{"formula": "orthorhombic Sr4Al5Sn", "sg": "No. 38", "xc": "DFT-r2SCAN", "atomic volume [A^3/atom]": 30.8}
{"formula": "SnSe", "sg": "I4/m", "case": "at 1 GPa", "xc": "DFT-r2SCAN", "atomic volume [A^3/atom]": 32.1, "lab value": "SnSe (Fm-3m) at ambient pressure: volume 27.27 Å³/atom (diffraction)"}
{"formula": "tetragonal PtPd3Ni4", "sg": "No. 139", "xc": "PET-OMat-S (machine-learned potential)", "atomic volume [A^3/atom]": 13.2}
{"formula": "EuZn", "sg": "Pnma", "xc": "PET-OMat-S (machine-learned potential)", "atomic volume [A^3/atom]": 27.9, "lab value": "EuZn (Pm-3m): volume 27.61 Å³/atom (diffraction)"}
{"formula": "monoclinic Ta2Nb2C5", "sg": "No. 8", "case": "biaxially strained by +2.4% in the (001) plane", "xc": "PET-OMat-S (machine-learned potential)", "atomic volume [A^3/atom]": 12.6}
{"formula": "tetragonal Ba6InAu", "sg": "No. 139", "xc": "DFT-r2SCAN", "atomic volume [A^3/atom]": 50.5}
{"formula": "orthorhombic Cr2Co3Ir3", "sg": "No. 69", "case": "+0.75% strain applied along the [100] axis", "xc": "DFT-PBEsol", "remark": "doubtful", "atomic volume [A^3/atom]": 12.0}
{"formula": "KBrF2", "sg": "R-3m", "xc": "vdW-DF-cx", "atomic volume [A^3/atom]": 24.7}